Calculated properties

ordered Zr0.5Ti0.5O2 (#119)
functional: hybrid DFT (HSE06)
computed smallest direct gap: 4.045 eV
measured: Zr0.5Ti0.5O2 (alloy, Pbcn): band gap = 3.65 eV (diffuse reflectance at room temperature)

rock-salt YN (Fm-3m), +0.75% uniaxial strain along [001]
functional: DFT (LDA)
remark: doubtful: the gap is so narrow that the bands may be crossed or inverted
computed smallest direct gap: 0.462 eV
measured: unstrained YN (Fm-3m): smallest direct gap = 1.45 eV (powder, optical absorption edge)

C6H2B2Cl2O4 (#2), P = 1 GPa
functional: HSE06+D3(BJ)
computed smallest direct gap: 4.526 eV

gallium copper sulfide (GaCuS2) (#166)
functional: hybrid DFT (HSE06)
computed smallest direct gap: 2.543 eV
hole mass (harmonic mean over directions): 0.573 m_e
measured: GaCuS2 (chalcopyrite, I-42d): band gap = 2.44 eV; GaCuS2 (I-42d): hole mass = 0.69 m_e (single crystal, Hall-effect analysis)

C10H16N2O8Pd (#1)
functional: r²SCANh
computed smallest direct gap: 3.846 eV

Ag2 Hg1 S4 Si1 (#31), (001) plane strained biaxially by -3%
functional: hybrid DFT (HSE06)
computed smallest direct gap: 1.715 eV
median energy of the optical transitions: 6.803 eV
energy relative to the unstrained cell: 12.22 meV/atom
mean in-plane stress, positive in tension: -2.702 GPa

Hf1 S1 Se7 Sn3 (#156)
functional: rVV10
computed smallest direct gap: 0.724 eV

potassium gallium telluride (KGaTe2) (#66)
functional: HSEsol
computed smallest direct gap: 1.829 eV

magnesium zinc cobalt sulfide (MgZnCo4S8) (#216), (111) plane strained biaxially by -1%
functional: hybrid DFT (HSE06)
computed smallest direct gap: 2.493 eV
energy relative to the unstrained cell: 2.451 meV/atom
mean in-plane stress, positive in tension: -2.315 GPa

kesterite CZTS
functional: TPSSh
computed smallest direct gap: 1.073 eV

silver aluminum gallium oxide (Ag2AlGaO4) (#166)
functional: hybrid DFT (HSE06)
computed smallest direct gap: 3.860 eV
shear modulus (Hill average): 55.08 GPa
Young's modulus (Hill average): 148.5 GPa
elastic constant C11: 277.4 GPa
elastic constant C12: 90.75 GPa
elastic constant C13: 71.66 GPa

Bi6 O8 Se1 (#148), cell parameters taken from Bi6O8S
functional: evGW0@r²SCAN
computed smallest direct gap: 2.951 eV
median energy of the optical transitions: 5.887 eV

Cd2 S5 Te1 Zn4 (#143), (0001) plane strained biaxially by -3%
functional: evGW0@r²SCAN
computed smallest direct gap: 2.916 eV

Ga3 Ge2 O14 Sr3 Ta1 (#150)
functional: hybrid DFT (HSE06)
computed smallest direct gap: 5.451 eV

C19H14F6N2 (#2), P = 0.5 GPa
functional: r²SCAN+rVV10
computed smallest direct gap: 1.899 eV

Al1 As1 In3 P3 (#156), (0001) plane strained biaxially by -1.5%
functional: hybrid DFT (HSE06)
computed smallest direct gap: 1.380 eV
hole mass (harmonic mean over directions): 0.235 m_e
energy relative to the unstrained cell: 5.492 meV/atom
mean in-plane stress, positive in tension: -2.380 GPa

BaLi4Bi2 intermetallic (#166)
functional: DFT (r2SCAN)
computed smallest direct gap: 1.174 eV

zinc tin chloride (ZnSnCl6) (#148), (0001) plane strained biaxially by +3%
functional: DFT (r2SCAN)
computed smallest direct gap: 2.301 eV

Ba1 F1 Ge1 K1 O3 (#187)
functional: HSE06@PBE
computed smallest direct gap: 4.587 eV

wolframite indium niobate, (001) plane strained biaxially by -2%
functional: hybrid DFT (HSE06)
computed smallest direct gap: 5.126 eV
energy relative to the unstrained cell: 9.685 meV/atom
mean in-plane stress, positive in tension: -6.276 GPa

Mg2 Se5 Te1 Zn4 (#8), (100) plane strained biaxially by -1%
functional: GLLB-SC
computed smallest direct gap: 1.926 eV

Hf1 N1 O2 Sc1 (#24), (001) in-plane biaxial strain of +2%, no out-of-plane cell relaxation
functional: DFT (PBEsol)
computed smallest direct gap: 2.425 eV

Al4 Ga4 S1 Se7 (#156), (0001) plane strained biaxially by +3%
functional: rVV10
remark: doubtful: the gap is so narrow that the bands may be crossed or inverted
computed smallest direct gap: 0.082 eV

C6H4S4 (#14), P = 3 GPa
functional: rVV10
computed smallest direct gap: 0.960 eV

6H-silicon carbide (#186), input structure: variant 2 in space group P63mc
functional: DFT (LDA)
computed smallest direct gap: 3.157 eV
measured: SiC (3C, F-43m): smallest direct gap = 5.8 eV (X5v-X1c critical point transition, assigned with band calculation, reflectivity)

beryllium copper iodide (BeCu2I4) (#121)
functional: DD-PBE0
computed smallest direct gap: 3.799 eV

chalcopyrite lithium aluminum telluride
functional: GLLB-SC
computed smallest direct gap: 3.949 eV

As1 Au1 S1 (#29), (001) plane strained biaxially by +3%
functional: HSE06+D3
computed smallest direct gap: 1.375 eV
energy relative to the unstrained cell: 12.38 meV/atom
mean in-plane stress, positive in tension: 2.902 GPa

As1 Cd2 P3 Pb1 Sn1 (#1)
functional: hybrid DFT (HSE06)
computed smallest direct gap: 0.388 eV

Rb2KAu3Bi2 intermetallic (#166)
functional: hybrid DFT (HSE06)
computed smallest direct gap: 1.640 eV
hole mass (harmonic mean over directions): 0.434 m_e

Br3 C1 F3 Ge1 (#12), P = 4 GPa
functional: r²SCAN+D3(BJ)
computed smallest direct gap: 3.651 eV

As2 S2 Se1 (#166), (0001) in-plane biaxial strain of +1.5%, no out-of-plane cell relaxation
functional: r²SCAN+D3(BJ)
computed smallest direct gap: 0.980 eV